cubic cadmium(II) telluride by DFT (r2SCAN) (remark: without LO-TO splitting) -> ω_max(Γ) 136 cm-1; vs measured: highest zone-centre phonon 141 cm⁻¹ (Raman scattering)
YCuPdIn in F-43m, on the lattice of YPtPdIn by PET-OMat-S (machine-learned potential) (remark: without LO-TO splitting) -> ω_max(Γ) 161 cm-1